DFT results

| compound | symmetry | method | remark | enthalpy of formation [eV atom⁻¹] | experimental value |
|---|---|---|---|---|---|
| VWSe3Te | C2/m | LDA | doubtful: it includes the strain energy of another functional's geometry | -0.43 | - |
| Ti2FeCoNi2GaAl | Pmm2 | r²SCAN | - | -0.53 | - |
| Mg2ZnS2Te | P3m1 | HSE | doubtful: it includes the strain energy of another functional's geometry | -1.01 | - |
| CsTaAs2O8 | C2/m | LAK | doubtful: it includes the strain energy of another functional's geometry | -2.11 | - |
| TiAgF6 | Fm-3m | PET-MAD-S 1.6 (machine-learned potential) | - | -2.72 | - |
| Ta2Nb7 | C2/m | HSE | - | 0.00 | - |
| BaPtZn3 | Pm-3m | HSE | - | -0.53 | - |
| Sc4RuCo | P4/mmm | MACE-MPA-0 (machine-learned potential) | - | -0.36 | - |
| wurtzite HgSe | P63mc | LDA | - | -0.18 | HgSe (α, F-43m): formation enthalpy -60 kJ/mol (298.15 K, third-law evaluation, gas flow vapour pressure) |
| Hg3ZnSTeSe2 | Amm2 | LDA | - | -0.27 | - |
| Ga4B2As5Sb | P3m1 | LDA | - | 0.04 | - |
| Sr2Cr3Ge2 | Pmma | GGA-PBE | - | -0.05 | - |
| Tl3AlSn4 | Cmmm | HSE | doubtful: it includes the strain energy of another functional's geometry | 0.13 | - |
| NiGaO3 | P63/mmc | r²SCAN | - | -1.46 | - |
| ScNi4Cu | F-43m | r²SCAN | - | -0.28 | - |
| Li2GeTe3 | Imm2 | GGA-PBEsol | - | -0.46 | - |
| Sc2Ru4GaIn | P4/mmm | PET-MAD-S 1.6 (machine-learned potential) | - | -0.43 | - |
| Ti3Co4Cu | R-3m | r²SCAN | - | -0.24 | - |
| FeCo2Al | P4/mmm | RPA@PBEsol | doubtful: it includes the strain energy of another functional's geometry | -0.30 | FeCo2Al (alloy, Pm-3m): formation enthalpy -90 kJ/mol (298 K, high-temperature direct synthesis calorimetry) |
| Cu6Hf2ZrAs6 | P-31m | SOGGA11 | doubtful: it includes the strain energy of another functional's geometry | -0.63 | - |
| Li2PbGeS3Se | Cm | LDA | doubtful: it includes the strain energy of another functional's geometry | -0.86 | - |
| Cs2InH4F | P4/mmm | r2SCAN+D3(BJ) | - | -0.74 | - |
| CuPtF6 | P-31c | LDA | doubtful: it includes the strain energy of another functional's geometry | -1.58 | - |
| La2Fe2CSi2 | C2/m | BEEF-vdW | doubtful: it includes the strain energy of another functional's geometry | -0.56 | - |